DFT results

PBEsol gives orthorhombic Ge$_{2}$SnS$_{2}$Te [Imm2] an enthalpy of formation of -0.2 eV atom⁻¹.

PBEsol predicts that rhombohedral ordered PbSe$_{0.5}$Te$_{0.5}$ [R$\bar{3}$m] has a minimum optical phonon frequency ω$_{min}$ at the Γ point (imaginary modes negative) of 47.31 1/cm.

Experimentally, LiNiPO4 (Pnma) has an ordered moment of 2.2 μB (for Ni, give or take 0.2, at 5 K, by neutron diffraction, on a single crystal). PBEsol predicts that olivine lithium nickel phosphate (remark: not the ground state) has a largest local spin magnetic moment μ$_{spin}$ of 1.606 μB.

PBE predicts that FeNi2O4 [Fd-3m] (+0.8% biaxial strain in the (001) plane) (remark: doubtful) has a volume per atom of 10 A^3/atom.

Measurements on unstrained HfOs (Pm-3m) find a volume of 16.99 Å³/atom (diffraction). MACE-MPA-0 (machine-learned potential) predicts that CsCl-type HfOs (+1% biaxial strain in the (111) plane) has a volume per atom of 17 A^3/atom.

PBE+U gives K2V5O10 [P1] an a of 5.217 angstrom, a b-axis length of 7.378 angstrom and a c of 7.804 angstrom.

In the lab, unstrained K3CO3F (R-3c) shows a = 7.418, c = 16.392 Å (diffraction). PBE gives rhombohedral K$_{3}$CO$_{3}$F [R$\bar{3}$c] (+2% biaxial strain in the (10-10) plane) a c of 16.75 angstrom, a D$_{calc}$ of 2.344 g/cm^3, an average distance from each atom to its closest neighbor of 1.974 angstrom, a shortest C–X distance (X in the first shell) of 1.304 angstrom, a distance from carbon to the furthest atom in its first coordination sphere of 1.305 angstrom and a strain along the (10$\bar{1}$0) plane normal of -1.647 %.

HSEsol predicts that orthorhombic barium strontium zirconium oxide BaSrZr$_{2}$O$_{6}$ [Amm2] has a computed VBM–CBM gap of 4.8 eV.

CHGNet 0.3.0 (machine-learned potential) predicts that Hf11VO24 [Pmm2] (remark: without LO-TO splitting) has a highest-frequency Γ mode without LO–TO splitting of 730 1/cm.

PBE predicts that orthorhombic ordered Sn$_{0.2}$Si$_{0.3}$Ge$_{0.5}$ [Imm2] (+2% biaxial strain in the (001) plane, other dimensions held) has an E$_{strained}$ − E$_{unstrained}$ of 8.001 meV per atom and a mean in-plane normal stress in the tension-positive convention of 2.568 GPa.

r2SCAN gives monoclinic TaCuBr$_{2}$F [P2/m] (on the lattice of VCuBr2F) an average distance from each atom to its closest neighbor of 2.369 angstrom and an average Ta-site bond length (2 nearest neighbors) of 2.011 angstrom.

Experimentally, YNbO4 (M fergusonite (monoclinic), C2/c) has a highest zone-centre phonon of 815 cm⁻¹ (powder, Raman-active modes only, Raman spectroscopy). PBEsol predicts that tetragonal yttrium niobate (remark: without LO-TO splitting) has a highest-frequency Γ mode without LO–TO splitting of 785 1/cm.

In experiments on BN (hexagonal (layered), P63/mmc), the smallest direct gap is 6.42 eV (film, 300 K, photocurrent excitation spectroscopy). HSE06@PBE predicts that orthorhombic boron nitride (BN) [Fmm2] (-2.4% biaxial strain in the (010) plane) has a computed smallest direct gap of 6.094 eV.

revPBE+D3(BJ) gives orthorhombic indium aluminum nitride In$_{2}$AlN$_{3}$ [Cmc2$_{1}$] (-0.8% biaxial strain in the (100) plane) a conduction-band effective mass of 0.14 mₑ.

PBE+D3 gives hexagonal mercury gallium telluride HgGaTe$_{2}$ [P$\bar{6}$m2] (on the lattice of InGaTe2) a N(E) within ~0.2 eV of E$_{F}$ of 0.470 states/eV per atom.

PBEsol gives cubic zinc aluminate (ZnAl$_{2}$O$_{4}$) [Fd$\bar{3}$m] (on the lattice of ZnGa2O4) an average distance from each atom to its closest neighbor of 1.978 angstrom and an average Al-site bond length (6 nearest neighbors) of 1.971 angstrom.